DFT results

PBEsol gives NaHZnSiO4 (space group P212121) (+1.5% biaxial strain in the (100) plane) a computed smallest valence-to-conduction band gap at the same k-point of 3.478 eV.
GW (G0W0@PBE) predicts that MoWTe₄ (space group P6̄m2, hexagonal) (at a pressure of 4 GPa) has a computed smallest valence-to-conduction band gap at the same k-point of 1.204 eV.
HSE06@PBE gives Mg₂HgSeTe₂ (space group I4̄m2, tetragonal) a computed smallest valence-to-conduction band gap at the same k-point of 1.440 eV.
PBE gives MoO3 (space group Pna21) a computed smallest valence-to-conduction band gap at the same k-point of 1.627 eV. When MoO3 (orthorhombic alpha-MoO3, Pnma) is measured, the smallest direct gap is 3.2 eV (nanostructure, diffuse reflectance spectroscopy).
PW91 predicts that TiAl₂BaO₆ (space group P4/mmm, tetragonal) (constrained to the BaAl₂HfO₆ lattice) has a computed smallest valence-to-conduction band gap at the same k-point of 0.813 eV.
rev-vdW-DF2 gives Ga₂B₂N₃As (space group P6̄m2, hexagonal) a computed smallest valence-to-conduction band gap at the same k-point of 0.692 eV.
HSE06@PBE predicts that a 2D sheet of Bi₂Se₃ has a computed smallest valence-to-conduction band gap at the same k-point of 1.754 eV.
PBE0 gives Al₂InYO₆ (space group R32, rhombohedral) (under biaxial strain of -3% in the (0001) plane) a computed smallest valence-to-conduction band gap at the same k-point of 5.012 eV.